wurtzite AlAs (+1.5% biaxial strain in the (0001) plane) was studied in GW (G0W0 from PBE), where its theoretical lowest direct band-gap energy E_dir equals 2.238 eV. Measurements on unstrained AlAs (zincblende, F-43m) find a smallest direct gap of 3.02 eV (300 K, earlier measurement quoted from literature).